Calculated properties

formula & symmetry & case & functional & volume [Å³ per atom] & expt. \\
\hline
tetragonal ordered Ga$_{0.2}$Al$_{0.8}$P & I-4m2 & (001) plane strained biaxially by -1% & GFN1-xTB (tight binding) & 21.4 & - \\
tetragonal Fe$_2$Ni$_3$Pt$_3$ & P4mm & (001) plane strained biaxially by -1% & PET-OMat-S (machine-learned potential) & 12.9 & - \\
tetragonal AsKMg & P4/nmm & - & r²SCAN & 26.7 & - \\
B3 zinc oxide & - & - & PBE & 12.3 & ZnO (P63mc): volume 11.90 Å³/atom (298 K, diffraction) \\
orthorhombic ordered Sn$_{0.5}$Ge$_{0.25}$Si$_{0.25}$ & Pmm2 & - & PET-OMat-S (machine-learned potential) & 28.8 & - \\
monoclinic Cd$_2$S$_8$SeTeZn$_8$ & Pm & uniaxial strain ε = -1.5% along [100] & PET-OMat-S (machine-learned potential) & 22.4 & - \\
orthorhombic Ni$_2$ReZn & Pmmm & - & PET-OMat-S (machine-learned potential) & 12.6 & - \\
Fe2CoPtNi4 & Pmm2 & +3% uniaxial strain along [010] & EAM (force field) & 11.4 & - \\
Hf5NbN6 & P-3m1 & -1% biaxial strain in the (0001) plane & PBE & 11.4 & - \\
trigonal AlBN$_6$Sc$_4$ & P3m1 & - & MACE-MPA-0 (machine-learned potential) & 12.6 & - \\
Mg2HfSiO6 & R3 & - & r²SCAN+D3(BJ) & 9.8 & - \\
SnSiGe2 & R3m & +1.6% biaxial strain in the (0001) plane & GFN1-xTB (tight binding) & 25.9 & - \\